First-principles data

crystal & symmetry & case & theory & volume [Å³ per atom] & lab value \\
\hline
hexagonal Ag3Sb & P-6m2 & under biaxial strain of +1% in the (0001) plane & AM05 & 19.4 & unstrained Ag3Sb (Pmm2): volume 18.93 Å³/atom (diffraction) \\
hexagonal WS2 & P6_3/mmc & -1.5% uniaxial strain parallel to [1-100] & PBE+D3(BJ) & 17.2 & unstrained WS2 (P63/mmc): volume 17.68 Å³/atom (diffraction) \\